First-principles data

Co-Cu-Bi compound CoCuBi3 (space group P63mc, no. 186)
functional: MACE-MPA-0 (machine-learned potential)
volume: 23.2 Å³ per atom

SrPd4O8 (strontium palladium oxide) (space group R-3m, no. 166), ε_biax = +1.5% in the (0001) plane
functional: r2SCAN meta-GGA
volume: 15.3 Å³ per atom

Zr-Fe-Cu compound Zr3Fe2Cu (space group Cmmm, no. 65)
functional: r2SCAN meta-GGA
volume: 16.2 Å³ per atom

Ta-W compound Ta2W5 (space group C2/m, no. 12)
functional: DFT (PBEsol)
volume: 16.2 Å³ per atom

Ti2FeIr (space group P4/mmm)
functional: mBEEF
volume: 13.8 Å³ per atom

face-centered cubic silver
functional: DFT (PBEsol)
volume: 16.6 Å³ per atom
measured: volume = 16.87 Å³/atom (diffraction)

TaCsAs2O8 (space group C2/m, no. 12)
functional: HSE06 hybrid DFT
volume: 18.6 Å³ per atom

Pt7Ni (space group Fm-3m), spins ferromagnetic
functional: DFT (PBEsol)
volume: 14.6 Å³ per atom

GaInRb2As2O (space group Cm, no. 8), at 4 GPa
functional: DFT (PBEsol)
volume: 23.0 Å³ per atom

PbCdS2 (lead cadmium sulfide) (space group P3m1, no. 156), at 2 GPa
functional: PET-MAD-S 1.6 (machine-learned potential)
volume: 28.6 Å³ per atom

Hf3S5Se (space group R3)
functional: rev-vdW-DF2
volume: 22.5 Å³ per atom

TiPd2O6 (titanium palladium oxide) (space group P-31m, no. 162)
functional: MS2
volume: 10.4 Å³ per atom